Crystal; Symmetry; Method; Volume [Å3/atom]; lab value
HfTaNiSi2; C2/m, No. 12; PET-OMat-S (machine-learned potential); 14.9; -
Pb4SnSSe4; I4/m, No. 87; PBEsol; 27.5; -
Rh4NiIn5; P4/mmm, No. 123; MACE-MPA-0 (machine-learned potential); 16.7; -
Ag4AlGa3S8; C2, No. 5; PET-OMAD-S (machine-learned potential); 20.9; -
BaTe; Pm-3m; PET-OMAD-S (machine-learned potential); 36.4; BaTe (Fm-3m): volume = 42.62 Å³/atom (diffraction)
CdHg3STe3; Amm2, No. 38; LDA; 31.2; -
SiAsS; P-1; rev-vdW-DF2; 22.9; -
HfTa4Si3; I4/mcm, No. 140; PBEsol; 15.9; -